Simulation summary

At the HSE06 level, Cu3AgSi2Se6 (P1) shows a cell volume per atom of 22.0 Å³/atom.
According to rSCAN, monoclinic Cd₂PbHgSTe₃ (No. 6) has a cell volume per atom of 35.5 Å³/atom.
At the r2SCAN+rVV10 level, tetragonal NbRh₂Al₃ intermetallic (No. 123) (-2% (001) biaxial strain) shows a cell volume per atom of 14.1 Å³/atom.
At the r2SCANh+SOC level, monoclinic Ba₂CuAgCd₂S₅ (No. 8) (+2.25% (001) biaxial strain) shows a cell volume per atom of 24.3 Å³/atom.
According to r²SCAN, Na2BeGeSe4 (I-4) has a cell volume per atom of 24.2 Å³/atom.
According to SevenNet-l3i5 (machine-learned potential), tetragonal strontium cobalt copper oxide SrCoCu₂O₄ (No. 123) has a cell volume per atom of 13.7 Å³/atom.
At the HSE06 level, tetragonal W₃Fe₅ intermetallic (No. 123) (under 4.5 GPa) shows a cell volume per atom of 13.2 Å³/atom.
At the HSE06 level, MgAg2SiTe4 (I-42m) (-2% biaxial strain in the (100) plane) shows a cell volume per atom of 30.9 Å³/atom.
According to r²SCAN, monoclinic ordered AlSe₀.₅S₀.₅ (No. 10) has a cell volume per atom of 25.0 Å³/atom.
At the HSE06 level, tetragonal ordered In₀.₆Al₀.₄N (No. 119) shows a cell volume per atom of 13.2 Å³/atom.
At the r²SCAN level, hcp Al (No. 194) shows a cell volume per atom of 16.0 Å³/atom. In the lab, Al (Fm-3m) shows a volume of 16.60 Å³/atom (diffraction).
According to r²SCAN, triclinic PdNiAuIn intermetallic (No. 2) has a cell volume per atom of 15.5 Å³/atom.
According to N12, cubic MgY₂Ag intermetallic (No. 225) has a cell volume per atom of 25.0 Å³/atom.
According to r2SCAN+SOC, orthorhombic hafnium titanium nitride Hf₂TiN (No. 71) has a cell volume per atom of 16.2 Å³/atom.
At the r2SCAN+SOC level, Li2Ga (Cmcm) (-2% uniaxial strain along [010]) shows a cell volume per atom of 15.1 Å³/atom. In the lab, unstrained Li2Ga (Cmcm) shows a volume of 15.83 Å³/atom (diffraction).
According to MACE-MPA-0 (machine-learned potential), Al2BP3 (Imm2) (+1.5% biaxial strain in the (001) plane) has a cell volume per atom of 17.9 Å³/atom.